When tetragonal RuCu3Al4 (No. 123) is calculated with MACE-MPA-0 (machine-learned potential) (remark: without LO-TO splitting), the highest Γ-point phonon frequency is 347 cm-1.

We ran PBEsol on lithiotantite (LiTa3O8) and found that its V/N is 11.4 A^3/atom. As measured, LiTa3O8 (C2/c) has a volume of 11.41 Å³/atom (diffraction).

We ran PET-OMat-S (machine-learned potential) on Ba2MgAg3Sn4 (P-4m2) and found that its G_Hill is 18.93 GPa, its E_VRH is 49.99 GPa, its elastic tensor component C11 is 71.78 GPa, its elastic tensor component C12 is 25.43 GPa, its elastic tensor component C13 is 39.57 GPa and its elastic tensor component C33 is 64.57 GPa.

When rhombohedral Ba3SiS4O (No. 160) (at 1.5 GPa) is calculated with DD-PBE0, the computed minimum vertical band gap is 4.482 eV.

We ran WC on tetragonal Ba2MnZn2As2O2 (No. 139) (spins antiparallel between neighbouring (110) planes) and found that its total magnetic moment per atom is 0.00 μB/atom.

When tetragonal Cr2B (at 4.5 GPa) is calculated with r²SCAN, the ΔV/V0 is -1.390 %.

When rhombohedral Pb2Sn2S3Se (No. 166) is calculated with r²SCAN (remark: doubtful: the gap is so narrow that the bands may be crossed or inverted), the computed minimum vertical band gap is 0.084 eV.

We ran r²SCAN+rVV10 on orthorhombic NbWRu2Rh2 (No. 44) and found that its average DOS within approximately ±0.2 eV of the Fermi level is 1.247 states/eV per atom.

We ran PET-OMat-S (machine-learned potential) on hexagonal ordered Mo0.5W0.5N (No. 187) and found that its V/N is 10.3 A^3/atom.

We ran HSE06 on beta-WO3 (No. 60) and found that its V/N is 13.8 A^3/atom. As measured, WO3 (P21/c) has a volume of 13.22 Å³/atom (diffraction).

We ran MACE-MPA-0 (machine-learned potential) on tetragonal PbTa2O6 (No. 123) and found that its elastic tensor component C44 is 59.73 GPa, its polycrystalline Poisson's ratio ν (Hill average) is 0.312, its polycrystalline longitudinal sound velocity is 5.960 km s⁻¹, its vt (polycrystal) is 3.117 km s⁻¹ and its Debye temperature from elastic wave velocities is 427.7 K.

When orthorhombic NiCoSn8 (No. 21) is calculated with r²SCAN, the E_f is 0.03 eV/atom.

We ran MS-B86bl on hexagonal Kr (No. 194) (at 8 GPa) and found that its conduction-band effective mass is 0.37 m₀. Experimentally, Kr (solid, Fm-3m) at ambient pressure has an electron mass of 0.5 m_e (from Wannier series of methyl iodide impurity, impurity absorption spectra).

We ran mTASK on ilmenite-type MgGeO3 (R-3) (+1% uniaxial strain along [0001], other dimensions held) and found that its conduction-band effective mass is 0.41 m₀.

When monoclinic Ba2SnTe3 (No. 15) (ε_biax = -1.5% in the (001) plane) is calculated with HSE06, the computed electronic band gap is 2.18 eV.

We ran PET-MAD-S 1.6 (machine-learned potential) on B2 CaCd (Pm-3m) and found that its V/N is 27.7 A^3/atom.

When cubic MnNiZn6 (No. 225) is calculated with r²SCAN (remark: not the ground state), the density is 7.942 g cm⁻³, the nearest-neighbor distance averaged over all atoms is 2.654 angstrom, the lattice parameter a is 7.507 angstrom and the average distance from the Ni site to its 12 nearest neighbors is 2.654 angstrom.

When cubic Sc4Po3Te (No. 221) is calculated with MS2, the V/N is 26.7 A^3/atom.

We ran LDA on orthorhombic PbO (No. 31) (remark: doubtful) and found that its V/N is 17.6 A^3/atom. When PbO (P4/nmm) is measured, the volume is 19.83 Å³/atom (295 K, diffraction).

When rhombohedral H6VO3F3 (No. 160) (at 6 GPa) is calculated with LDA+U, the total magnetic moment per atom is 0.15 μB/atom.

We ran rev-vdW-DF2 on monoclinic Cu3Sn4GeO8 (No. 6) (at 3 GPa) and found that its total magnetic moment per atom is 0.06 μB/atom.

We ran evGW0@r²SCAN on trigonal Sc2CuAlO5 (No. 156) (with the lattice vectors of Sc2CuGaO5) and found that its computed electronic band gap is 1.43 eV.

When CdI3 (C2) (+2.4% biaxial strain in the (100) plane) is calculated with r²SCAN+rVV10, the absorption edge at α = 10 μm⁻¹ is 2.530 eV, the 589 nm reflectivity is 19.80 %, the refractive index at 589 nm is 2.603, the imaginary part of the refractive index at 589 nm is 0.002, the refractive index at 193 nm is 2.045 and the imaginary part of the refractive index at 193 nm is 0.872.

We ran MS1 on trigonal ScTaNb (No. 156) and found that its computed electronic band gap is 0.00 eV.